| Crystal | Symmetry | System | Functional | Remark | Result | observed |
|---|---|---|---|---|---|---|
| fluorite-type CoSi2 | - | aluminum-for-silicon substitution, 1-in-16 replacement | DFT-LDA | - | density of states N(E) averaged over approximately EF ± 0.4 eV 0.402 states/eV per atom | - |
| In2S3 | R-3c | (0001) surface, 11.9 Å film | GGA-PBEsol | doubtful: it includes the strain energy of another functional's geometry | γ_surf 0.20 J/m² | - |
| vacancy-ordered double perovskite SnCs2I6(1 1 1) | - | t_film = 13.9 Å | HSE06@PBE | - | E_vac − E_VBM 6.36 eV | SnCs2I6 (Fm-3m): ionisation energy 5.94 eV (powder, 300 K, UPS) |
| GeSSe | #10 | 2D sheet, 3-layer | PBE+D3(BJ) | - | cleaving energy 0.38 J/m² | - |
| ordered MnSi0.5Ge0.5 | #4 | - | SevenNet-l3i5 (machine-learned potential) | - | volume 12.4 Å³ per atom | - |
| GaGeTe | - | 2D sheet | MS2 | - | calculated maximum gap around the Fermi energy 1.053 eV; calculated energy gap between occupied and unoccupied states 1.053 eV | - |
| SnAu | #63 | neutral gold vacancy defect, biaxially strained by -1.5% in the (11-20) plane, cell of 32 atoms | WC | - | density of states N(E) averaged over approximately EF ± 0.4 eV 0.366 states/eV per atom | - |
| TiSiGe | #13 | neutral titanium-on-silicon antisite, 24-atom cell, chemical potentials of the pure elements | r2SCAN meta-GGA | doubtful: it includes the strain energy of another functional's geometry | defect formation enthalpy ΔHf 0.60 eV | - |